First-principles data

SrMnSi in P4/nmm
functional: LDA
N(E) within ~0.2 eV of E$_F$: 0.788 states/eV per atom
spin polarisation in the vicinity of the Fermi level: -11.19 %
maximum local spin moment: 1.867 μB

Co$_3$Fe in Pm$\bar{3}$m, No. 221
functional: PBE
net magnetization: 1.8 μ_B/atom

KSrLaTeO6 in F-43m
functional: HSE06@PBE
computed minimum direct energy gap: 5.149 eV

Ga3Al4P7 in R3m, R3m order with 29% unlike pairs
functional: r2SCAN
volume per atom: 20 A^3/atom

cuprite-type disilver oxide
functional: PET-OMAD-S (machine-learned potential)
remark: without LO-TO splitting
maximum zone-center phonon frequency (no LO-TO splitting): 561 cm⁻¹
measured: highest zone-centre phonon 540 cm⁻¹ (powder, 300 K, far-infrared absorption)

CoNiGeSi in Pmn2$_1$, No. 31, [010] axis strained uniaxially by -1.2%
functional: PBE
volume per atom: 13 A^3/atom

Sc$_4$GeO$_8$ in C2/m, No. 12
functional: LAK
remark: doubtful: it includes the strain energy of another functional's geometry
ΔE$_f$: -3.3 eV per atom

TiNbN$_2$ in C2/m, No. 12
functional: PET-OMAD-S (machine-learned potential)
volume per atom: 10 A^3/atom

Na3Sb in Pmm2, at 2 GPa
functional: LAK
volume per atom: 26 A^3/atom
measured: Na3Sb (P63/mmc) at ambient pressure: volume 29.48 Å³/atom (diffraction)

MnRu$_2$Si in Fm$\bar{3}$m, No. 225, in the unit cell of MnFe$_2$Si
functional: LAK
N(E) within ~0.2 eV of E$_F$: 0.429 states/eV per atom
⟨v$_F$⟩: 4.049 10⁵ m/s
spin polarisation in the vicinity of the Fermi level: 93.72 %
maximum local spin moment: 2.978 μB

ordered Ge$_{0.3}$Si$_{0.7}$ in Imm2, No. 44, (001) biaxial strain, ε$_∥$ = +3%, ε$_⊥$ = 0
functional: GFN1-xTB (tight binding)
electron band mass: 0.37 mₑ

GeSi$_5$C$_6$ in P3m1, No. 156, biaxially strained by -1.5% in the (0001) plane
functional: PBE
lowest Γ-point phonon frequency excluding acoustic modes (imaginary reported as negative): 116.0 cm⁻¹

Zr$_2$TaC$_3$ in I4/mmm, No. 139
functional: PBE
N(E) within ~0.2 eV of E$_F$: 0.242 states/eV per atom
direction-averaged ω$_p$: 5.279 eV
basal-plane Drude plasma energy ħω_p: 5.236 eV
bare c-axis plasma frequency ω$_p$,c: 5.366 eV
(ρλ)_avg over directions: 13.22 10⁻¹⁶ Ω m²
(ρλ)_ab: 13.44 10⁻¹⁶ Ω m²

TlGaSeTe in Fmmm, No. 69
functional: HSE06@PBE
remark: doubtful: the k-points may have missed a band edge, or a crossing of bands
computed band gap: 0.6 eV

ordered GeSe$_{0.75}$Te$_{0.25}$ in P4mm, No. 99
functional: LDA
computed band gap: 0.3 eV

BaCaTi2O6 in Pmm2
functional: r2SCAN
remark: doubtful: it includes the strain energy of another functional's geometry
ΔE$_f$: -3.4 eV per atom

defect chalcopyrite cadmium gallium sulfide in I$\bar{4}$, No. 82
functional: AM05
ΔE$_f$: -0.7 eV per atom

dibismuth tritelluride (Bi$_2$Te$_3$), 2D sheet, under an in-plane biaxial strain of +2.25%
functional: LDA
conduction band minimum below the vacuum level: 5.0 eV

ordered Ba$_{0.5}$Sr$_{0.5}$TiO$_3$ in Fm$\bar{3}$m, No. 225, at p = 20 GPa
functional: PBEsol
remark: doubtful
harmonic mean of the directional hole effective masses: 1.055 mₑ

cubic antiperovskite Na$_3$OCl, in the unit cell of Na$_3$OBr
functional: PBE
remark: doubtful
harmonic mean of the directional hole effective masses: 1.788 mₑ

ordered Ga$_{0.75}$Al$_{0.25}$As in P$\bar{4}$m2, No. 115, biaxially strained by +2% in the (001) plane
functional: PBE
remark: without LO-TO splitting
maximum zone-center phonon frequency (no LO-TO splitting): 353 cm⁻¹

Fe$_{21}$Pb$_2$Ge$_6$ in Fm$\bar{3}$m, No. 225
functional: PBE
net magnetization: 1.7 μ_B/atom

rock-salt YN in Fm-3m
functional: optB88-vdW
volume per atom: 15 A^3/atom
measured: volume 14.50 Å³/atom (diffraction)

As2Se3 in C2/m, -1% uniaxial strain along [001]
functional: PBE+D3(BJ)
electron band mass: 0.21 mₑ
measured: unstrained As2Se3 (phase not stated): electron mass 0.36 m_e

moissanite-6H (carborundum), biaxially strained by +1.2% in the (11$\bar{2}$0) plane
functional: EDIP (force field)
elastic strain energy: 4.492 meV per atom
avg. in-plane stress (+ = tension): 5.729 GPa

Au$_2$SrSnO$_4$ in P$\bar{3}$m1, No. 164
functional: PBE
remark: doubtful
N(E) within ~0.2 eV of E$_F$: 0.705 states/eV per atom

niobium(IV) oxide (NbO$_2$) in I4$_1$/amd, No. 141, biaxially strained by -1.5% in the (001) plane
functional: PBE
computed band gap: 0.0 eV
measured: unstrained NbO2 (I41/a): band gap 0.88 eV

rhombohedral perovskite lanthanum aluminium oxide
functional: MACE-MPA-0 (machine-learned potential)
volume per atom: 11 A^3/atom
measured: volume 10.85 Å³/atom (diffraction)

MgGaAlO$_4$ in Imma, No. 74, biaxially strained by -1.5% in the (001) plane
functional: PET-OMAD-S (machine-learned potential)
volume per atom: 10 A^3/atom

GaAl in R-3m, -1% biaxial strain in the (0001) plane
functional: PET-OMAD-S (machine-learned potential)
remark: without LO-TO splitting
maximum zone-center phonon frequency (no LO-TO splitting): 247 cm⁻¹

L12 CuNi$_3$
functional: LDA
remark: without LO-TO splitting
maximum zone-center phonon frequency (no LO-TO splitting): 307 cm⁻¹

ordered Sb$_2$S$_{1.5}$Se$_{1.5}$ in Pm, No. 6, [010] axis strained uniaxially by -0.5%
functional: r²SCAN+D3(BJ)
volume per atom: 26 A^3/atom